{"formula": "K1 Te4", "sg": "P2₁/c, No. 14", "xc": "r2SCAN meta-GGA", "calculated direct band gap [eV]": 0.79}
{"formula": "Cs1 Gd1 O16 Sn12 Sr2", "sg": "P3, No. 143", "xc": "HSE06 hybrid DFT", "calculated direct band gap [eV]": 2.54}
{"formula": "Cd4Ta3SbO14", "sg": "R-3m", "xc": "HSE06 hybrid DFT", "calculated direct band gap [eV]": 3.99, "calculated E_gap with SO coupling [eV]": 3.58}
{"formula": "Nd3BeAlSe3S4", "sg": "P63mc", "xc": "r2SCAN meta-GGA", "remark": "4f levels left out", "calculated direct band gap [eV]": 3.01}
{"formula": "Cs1 Sc2 Te2 Zr1", "sg": "P4/mmm, No. 123", "xc": "r2SCAN meta-GGA", "calculated direct band gap [eV]": 0.15, "calculated E_gap with SO coupling [eV]": 0.12}
{"formula": "As2 Mg2 O7", "sg": "P2₁/c, No. 14", "xc": "HSE06 hybrid DFT", "calculated direct band gap [eV]": 5.40, "calculated E_gap with SO coupling [eV]": 5.40}
{"formula": "Sr2PdO3", "sg": "Pmm2", "xc": "HSE06 hybrid DFT", "calculated direct band gap [eV]": 2.02, "calculated E_gap with SO coupling [eV]": 1.75}
{"formula": "Al1 As1 Ga5 Sb5", "sg": "P3m1, No. 156", "xc": "HSE06 hybrid DFT", "calculated direct band gap [eV]": 0.72, "calculated E_gap with SO coupling [eV]": 0.48}
{"formula": "Ba2Cd3O5", "sg": "Immm", "xc": "HSE06 hybrid DFT", "calculated direct band gap [eV]": 2.25, "calculated E_gap with SO coupling [eV]": 1.60}
{"formula": "Be1 Se1", "sg": "P2/m, No. 10", "xc": "r²SCANh", "calculated direct band gap [eV]": 2.33, "mass density [g/cm3]": 4.46, "measured": "Be1 Se1 (sphalerite, F-43m): density = 4.315 g/cm³; Be1 Se1 (zincblende, F-43m): smallest direct gap = 5.5 eV (direct gap at zone centre)"}
{"formula": "Ba3 Lu4 O9", "sg": "R3, No. 146", "xc": "HSE06 hybrid DFT", "calculated direct band gap [eV]": 5.00, "calculated E_gap with SO coupling [eV]": 4.96, "measured": "band gap = 5.64 eV (powder, diffuse reflectance)"}
{"formula": "Bi2 O3", "sg": "P-42₁c, No. 114", "xc": "HSE06 hybrid DFT", "calculated direct band gap [eV]": 2.68, "calculated E_gap with SO coupling [eV]": 2.49, "measured": "band gap = 2.58 eV (β, tetragonal)"}
{"formula": "KLiAgSbS4", "sg": "P31", "xc": "HSE06 hybrid DFT", "calculated direct band gap [eV]": 2.74, "calculated E_gap with SO coupling [eV]": 2.67}
{"formula": "Ac2 Hf1 Mg1 Te6", "sg": "P2₁/c, No. 14", "xc": "HSE06 hybrid DFT", "calculated direct band gap [eV]": 1.17}
{"formula": "Be4 Cs1 P3", "sg": "P4/mmm, No. 123", "xc": "HSE06 hybrid DFT", "calculated direct band gap [eV]": 1.55, "calculated E_gap with SO coupling [eV]": 1.42}
{"formula": "Pb2ZrTiO6", "sg": "I4mm", "xc": "HSE06 hybrid DFT", "calculated direct band gap [eV]": 3.87}